Calculations on H4MgCdO4 in C2/m with SevenNet-l3i5+D3(BJ) (machine-learned potential) yield a polycrystalline shear modulus in the Voigt-Reuss-Hill approximation of 32.71 GPa, a Hill-averaged Young's modulus of 82.94 GPa, a maximum zone-centre vibrational frequency of the computational cell of 3742 1/cm, an enthalpy of mixing ΔH$_{mix}$ from the P-3m1 end members H$_2$CdO$_2$ and H$_2$MgO$_2$ of 12.62 meV atom⁻¹ and a ν$_H$ of 0.268.

Calculations on the neutral Ga vacancy in In$_2$GaAs$_3$ in #119 (30-atom host supercell, chemical potentials taken from the elemental phases) with DFT (LDA) yield a formation enthalpy of 3.25 eV.

With DFT (r2SCAN), we obtain for Ga substituting for Si (next to 3 Si and 1 Sn) in SnSi7 in P-43m (1 in 28) (remark: doubtful: it includes the strain energy of another functional's geometry) a substitution energy E$_{sub}$ of 0.31 eV.

With HSEsol, we obtain for a (10-10) slab of TiS (titanium monosulphide) (roughly 8 Å in thickness, outermost S sites occupied by Te) (remark: doubtful: this k-mesh is coarse for a metal) an electron work function of 4.05 eV.

With AM05, we obtain for the (001) facet of Th2S3-type dititanium trioxide (16.4 Å thick film) a conduction band minimum below the vacuum level of 3.13 eV.

With PET-OMat-S (machine-learned potential), we obtain for Sn3Ge8Si3 in Cm a cell volume per atom of 25.4 Å3/atom.

Calculations on the (110) facet of alpha-tungsten monoboride in #141 (4.4 Å thick film) with vdW-DF yield an electron work function of 4.68 eV.

Calculations on Ga substituting for Nb in NbSiC2 in P63mc (1 in 8) with DFT (LDA) yield a near-Fermi-level density of states (DOS, window half-width ≈ 0.4 eV) of 0.351 states/eV per atom.

Calculations on the (001) facet of Ge$_2$Si$_3$ in #12 (slab thickness 5.3 Å, H-passivated) with DFT (LDA) (remark: doubtful: it includes the strain energy of another functional's geometry) yield a γ (relative to bulk and molecular H$_2$) of 0.076 J/m2.

Calculations on MgZnSe$_2$ in #115 with rev-vdW-DF2 yield an enthalpy of mixing ΔH$_{mix}$ from the F-43m end members ZnSe and MgSe of 18.38 meV atom⁻¹.

With revPBE, we obtain for Sc$_3$CuS$_3$TeSe in #174 (remark: doubtful: it includes the strain energy of another functional's geometry) an enthalpy of mixing ΔH$_{mix}$ from the P-62m end members Sc$_3$CuS$_3$Se$_2$ and Sc$_3$CuS$_3$Te$_2$ of -3.228 meV atom⁻¹.

Calculations on a sheet of PVC2 with DFT-PBEsol yield an E$_{vac}$ − E$_{VBM}$ of 6.31 eV.

Calculations on CuO in P42/mmc with DFT-PBE yield a cell volume per atom of 11.2 Å3/atom. When CuO (C2/c) is measured, the volume is 9.85 Å³/atom (diffraction).

With PET-MAD-S 1.6 (machine-learned potential), we obtain for ZrTaC$_2$ in #123 an enthalpy of formation of -0.88 eV per atom.

Calculations on Pb substituting for Ga in GaAl3O6 in R3 (1 in 4) with DFT-PBE yield a net spin magnetic moment per cell of 0.997 μB and a largest atomic spin magnetic moment of 0.267 μB.

With DFT-PBE, we obtain for the (100) facet of MnVO$_4$ in #31 (7.2 Å thick film) an electron work function of 5.71 eV.

With DFT-PBE, we obtain for the (010) facet of SnGeO$_4$ in #65 (6.6 Å thick film) an E$_{vac}$ − E$_{VBM}$ of 7.66 eV.

With r²SCAN+D3(BJ), we obtain for a free-standing 2D crystal of HfSSe in #12 (5-layer) a mean nearest-neighbor separation of 2.577 angstrom, a thickness between the outermost atoms of 27.67 angstrom and an avg. interlayer spacing of 6.117 angstrom.

With DFT (LDA), we obtain for a sheet of VSnS4 in C2/m (2 layers) (remark: doubtful: the cells may differ in a second way, such as a distortion that only some of them made, so their differences needn't come from the stated change) a total magnetic moment per atom of 0.09 μB/atom.

With DFT-PBEsol, we obtain for the neutral N vacancy (site 2 of 4) in Sc$_2$AlInN$_4$ in #25 (-1.6% biaxial strain in the (001) plane of the ordered structure, 32-atom supercell, referenced to the pure elements) a formation enthalpy of 2.56 eV.

Calculations on the (100) facet of CaPd$_2$Si$_2$ in #139 (8.3 Å thick film) with DFT (r2SCAN) yield a calculated band gap E$_g$ of 0.00 eV.

With MACE-MPA-0+D3(BJ) (machine-learned potential), we obtain for K4IrO4 in I4/m a polycrystalline shear modulus in the Voigt-Reuss-Hill approximation of 13.71 GPa, a Hill-averaged Young's modulus of 36.61 GPa, an elastic stiffness coefficient c$_{11}$ of 63.91 GPa, an elastic stiffness coefficient c$_{12}$ of 22.28 GPa, an elastic stiffness coefficient c$_{13}$ of 18.64 GPa and an elastic stiffness coefficient c$_{33}$ of 88.17 GPa.

With DFT-PBEsol, we obtain for TaNbRu2 in P4/mmm a near-Fermi-level density of states (DOS, window half-width ≈ 0.4 eV) of 0.836 states/eV per atom.

With DFT-PBEsol, we obtain for a free-standing 2D crystal of HfVS$_4$ in #12 (2-layer) an electron work function of 5.89 eV.